Calculated properties

InLuY2Mg2 in P-3m1, #164 (-0.75% biaxial strain parallel to (0001)) was studied in DFT (PBEsol), where its mean atomic volume equals 25.1 Å³ per atom. Within MS1, HfS in P63mc, #186 is found to have a mean atomic volume of 20.5 Å³ per atom. Al3CuSb2Te2 in P-4m2, #115 was studied in DFT (r2SCAN), where its mean atomic volume equals 28.4 Å³ per atom. Within DFT (r2SCAN), Mn2InAl in P4/mmm (remark: doubtful) is found to have a mean atomic volume of 16.2 Å³ per atom. Within DFT (r2SCAN), Hg2Mg3S4Se in R3m is found to have a mean atomic volume of 24.7 Å³ per atom. GaAlNi4Hf4Sb2 in I-4, #82 was studied in DFT (r2SCAN), where its mean atomic volume equals 17.8 Å³ per atom. Within vdW-DF3-opt1, PbSrBa2Se4 in P2/m, #10 is found to have a mean atomic volume of 32.3 Å³ per atom. Within MS0, SnSi3 in P-3m1, #164 (uniaxial strain ∥ [0001]: +1.5%) is found to have a mean atomic volume of 23.7 Å³ per atom. Within DFT (r2SCAN), TaAgCu4 in F-43m is found to have a mean atomic volume of 13.2 Å³ per atom. Ca3SeC3 in P-6m2, #187 (uniaxial strain ∥ [0001]: -1.5%) was studied in B3LYP, where its mean atomic volume equals 19.3 Å³ per atom. Within DFT (r2SCAN), SnCoCl2F4 in P-1, #2 (remark: doubtful: it relaxed to a cell whose proportions differ from the given one's by over 8%) is found to have a mean atomic volume of 18.3 Å³ per atom. Ge4Si in R3m, #160 was studied in MACE-MPA-0 (machine-learned potential), where its mean atomic volume equals 22.7 Å³ per atom. Within MACE-MPA-0 (machine-learned potential), ZnFe2VN in P4/mmm, #123 (remark: not the ground state) is found to have a mean atomic volume of 11.2 Å³ per atom. ZnIrBa2O6 in Fm-3m, #225 was studied in AM05+U (remark: not the ground state), where its mean atomic volume equals 12.8 Å³ per atom. PbSc in P21/m, #11 was studied in DFT (LDA), where its mean atomic volume equals 23.8 Å³ per atom. HfZr2PtS8 in C2/m was studied in DFT (PBEsol), where its mean atomic volume equals 21.3 Å³ per atom. thortveitite-type Sc2Ge2O7 in C2/m, #12 was studied in DFT (PBEsol), where its mean atomic volume equals 12.4 Å³ per atom. Ru4MoY3 in P4/mmm, #123 was studied in hybrid DFT (HSE06), where its mean atomic volume equals 18.0 Å³ per atom. Sr2BaLi3P3 in R32, #155 was studied in PET-OMat-S+D3(BJ) (machine-learned potential), where its mean atomic volume equals 22.5 Å³ per atom. Within DFT (LDA), SnCuZr in P63mc, #186 (+1.5% biaxial strain parallel to (0001)) is found to have a mean atomic volume of 18.1 Å³ per atom. Within DFT (r2SCAN), NbCoMo4 in Cmmm is found to have a mean atomic volume of 15.4 Å³ per atom. BaSi2 in P6/mmm, #191 was studied in SevenNet-0 (machine-learned potential), where its mean atomic volume equals 25.7 Å³ per atom. As measured, it has a volume of 26.87 Å³/atom (diffraction). Sc4As3Se in Cmmm, #65 was studied in DFT (PBEsol), where its mean atomic volume equals 19.8 Å³ per atom. GaAlY6N2 in Fm-3m, #225 was studied in r2SCAN+rVV10, where its mean atomic volume equals 21.3 Å³ per atom.